DFT results

Within HSE06, RbV2Br6 (C2/m, no. 12) is found to have a sizes of the largest moments within atomic spheres (V) of 2.53 μB.
MnIn2O5 (Pnma, no. 62) was studied in HSE06, where its sizes of the largest moments within atomic spheres (Mn) equals 2.56 μB.
Within HSE06, RbTlIrCl6 (P312, no. 149) is found to have a sizes of the largest moments within atomic spheres (Tl) of 0.21 μB and a sizes of the largest moments within atomic spheres (Ir) of 0.19 μB.
Within HSE06, Cu2(OH)3Cl (C2/m, no. 12) is found to have a sizes of the largest moments within atomic spheres (Cu) of 0.78 μB.
Experimentally, GdCrO4 (I41/amd) has an ordered moment of 6.8 μB (for Gd, 2 K, neutron powder diffraction) and an ordered moment of 1 μB (for Cr, 2 K, neutron powder diffraction). Within HSE06, GdCrO4 (I4122, no. 98) is found to have a sizes of the largest moments within atomic spheres (Gd) of 6.89 μB and a sizes of the largest moments within atomic spheres (Cr) of 0.79 μB.
YMo2F11 (Ibam, no. 72) was studied in HSE06, where its sizes of the largest moments within atomic spheres (Mo) equals 1.14 μB.
NiCr(PO4)2 (P1, no. 1) was studied in HSE06, where its sizes of the largest moments within atomic spheres (Cr) equals 2.51 μB, its sizes of the largest moments within atomic spheres (Ni) equals 1.74 μB and its sizes of the largest moments within atomic spheres (O) equals 0.30 μB.
Within HSE06, SrCu(OH)4·H2O (P2/c, no. 13) is found to have a sizes of the largest moments within atomic spheres (Cu) of 0.73 μB.
Within HSE06, KMnCl4 (C2/c, no. 15) is found to have a sizes of the largest moments within atomic spheres (Mn) of 3.73 μB.
FrNiCl3 (P63/mmc, no. 194) was studied in HSE06, where its sizes of the largest moments within atomic spheres (Ni) equals 1.68 μB.
FeAl2O4 (P1, no. 1) was studied in HSE06, where its sizes of the largest moments within atomic spheres (Fe) equals 3.38 μB.
GaCrMoO6 (P42nm, no. 102) was studied in HSE06, where its sizes of the largest moments within atomic spheres (Cr) equals 2.42 μB.
NiZr2Se4 (C2/m, no. 12) was studied in HSE06, where its sizes of the largest moments within atomic spheres (Ni) equals 0.98 μB.
Ba2YV3O8 (Pmmm, no. 47) was studied in HSE06, where its sizes of the largest moments within atomic spheres (V) equals 1.44 μB.
Sr4CuFe3O12 (Im-3m) was studied in HSE06, where its sizes of the largest moments within atomic spheres (Fe) equals 3.31 μB, its sizes of the largest moments within atomic spheres (Cu) equals 1.07 μB and its sizes of the largest moments within atomic spheres (O) equals 0.14 μB.
Tl2UI4Br2 (C2/m, no. 12) was studied in HSE06, where its sizes of the largest moments within atomic spheres (U) equals 1.95 μB.